PBEsol run on TiSr₃O₅ (I4/mcm), Rb_Sr (10-fold site), on 1 of 12 sublattice sites (remark: doubtful) finished: computed widest gap near the Fermi level = 3.394 eV
optB88-vdW run on CdMg₃Se₄ (P-43m), Sb_Se, on 1 of 16 sublattice sites finished: computed widest gap near the Fermi level = 0.939 eV, computed gap between filled and empty levels = 0.079 eV
AK13 run on Al₂Sr₃As₄ (C2/c), Cd_Al, on 1 of 8 sublattice sites finished: computed widest gap near the Fermi level = 2.303 eV, computed gap between filled and empty levels = 0.000 eV
r²SCAN run on zinc oxide (P3m1) finished: computed widest gap near the Fermi level = 1.225 eV, computed gap between filled and empty levels = 1.225 eV [experiment: ZnO (phase not stated): band gap 3.4 eV (bulk, experimental value)]
r²SCAN run on SnCaAs₂O₈ (C2/m), V_O× (site 3 of 3), supercell of 48 atoms finished: computed widest gap near the Fermi level = 3.085 eV, computed gap between filled and empty levels = 3.085 eV
DD-RSH-CAM run on rhombohedral double perovskite TaBiBa₂O₆, W_Ta, on 1 of 4 sublattice sites (remark: doubtful) finished: computed widest gap near the Fermi level = 2.158 eV [experiment: TaBiBa2O6 (R-3): band gap 3.2 eV (film, 40 nm, optical absorption)]
HSE06 run on Ga₂Cu₂S₃Te (C2) finished: computed widest gap near the Fermi level = 1.788 eV, computed gap between filled and empty levels = 1.788 eV
r²SCAN run on kesterite SnCu₂BeSe₄, Bi_Sn, on 1 of 4 sublattice sites finished: computed widest gap near the Fermi level = 0.366 eV, computed gap between filled and empty levels = 0.000 eV
HSE06 run on HfSc₂MgO₆ (R3), Nb_Hf, on 1 of 4 sublattice sites finished: computed widest gap near the Fermi level = 3.725 eV, computed gap between filled and empty levels = 1.819 eV, net spin moment of the cell = 1 μB, largest spin moment on one atom = 0.673 μB
r²SCAN run on Ga2Al4AsSb5 (P3m1), Si substituting for Al (site 2 of 4), 1 in 16 (remark: doubtful) finished: computed widest gap near the Fermi level = 0.434 eV
DD-PBE0 run on BiSr₄Br₅ (C2/m), V_Br× (site 3 of 3), supercell of 30 atoms finished: computed widest gap near the Fermi level = 1.579 eV, computed gap between filled and empty levels = 1.579 eV, net spin moment of the cell = 1 μB, largest spin moment on one atom = 0.034 μB
PBEsol run on 6H-silicon carbide (P6₃mc), Te_Si (site 1 of 3), on 1 of 24 sublattice sites finished: computed widest gap near the Fermi level = 1.280 eV, computed gap between filled and empty levels = 0.000 eV [experiment: undoped SiC (6H, P63mc): band gap 3.02 eV (0 K, indirect)]
PBEsol run on NbCrSr₂O₆ (C2/m), Oᵢ×, supercell of 30 atoms (remark: not the ground state) finished: computed widest gap near the Fermi level = 0.400 eV, computed gap between filled and empty levels = 0.400 eV [experiment: undoped NbCrSr2O6 (Fm-3m): band gap 2.36 eV (diffuse reflectance)]
HSE03 run on GaSc₂Y₃N₆ (Cm), P_N (next to 2 Ga, 3 Sc and 1 Y), on 1 of 18 sublattice sites finished: computed widest gap near the Fermi level = 1.378 eV, computed gap between filled and empty levels = 1.378 eV
PBEsol run on K₂RbSbBr₆ (R3), Se_Br (site 2 of 2), on 1 of 18 sublattice sites finished: computed widest gap near the Fermi level = 2.509 eV, computed gap between filled and empty levels = 0.214 eV
HSE06 run on Cd3Hg2Se2Te3 (Cm) finished: computed widest gap near the Fermi level = 0.693 eV, computed gap between filled and empty levels = 0.693 eV
SCAN+rVV10 run on AlFeCrHf (F-43m), Bᵢ×, supercell of 32 atoms (remark: doubtful) finished: computed widest gap near the Fermi level = 0.237 eV, computed gap between filled and empty levels = 0.237 eV
r2SCAN+D3(BJ) run on InRbP (C2/m), V_P×, supercell of 36 atoms finished: computed widest gap near the Fermi level = 0.523 eV, computed gap between filled and empty levels = 0.000 eV
DSH run on TlNaS₃ (Cm) finished: computed widest gap near the Fermi level = 2.369 eV, computed gap between filled and empty levels = 2.369 eV
HSE12 run on CuAs₇PS₇Br (P2₁/c), Cl_Br, on 1 of 4 sublattice sites finished: computed widest gap near the Fermi level = 2.943 eV, computed gap between filled and empty levels = 2.943 eV
r2SCAN+D4 run on BaCs₂I₄ (C2/m) finished: computed widest gap near the Fermi level = 3.809 eV, computed gap between filled and empty levels = 3.809 eV
r2SCAN+D3(BJ) run on Cd2SSe (P-4m2), P substituting for Se, 1 in 8 finished: computed widest gap near the Fermi level = 1.027 eV, computed gap between filled and empty levels = 0.000 eV
GW (G0W0 from r2SCAN) run on SnCa₂S₄ (Pbam) finished: computed widest gap near the Fermi level = 1.939 eV, computed gap between filled and empty levels = 1.939 eV [experiment: SnCa2S4 (orthorhombic): band gap 2.32 eV]
HISS run on AlWO₄ (C2/m) finished: computed widest gap near the Fermi level = 2.904 eV, computed gap between filled and empty levels = 2.904 eV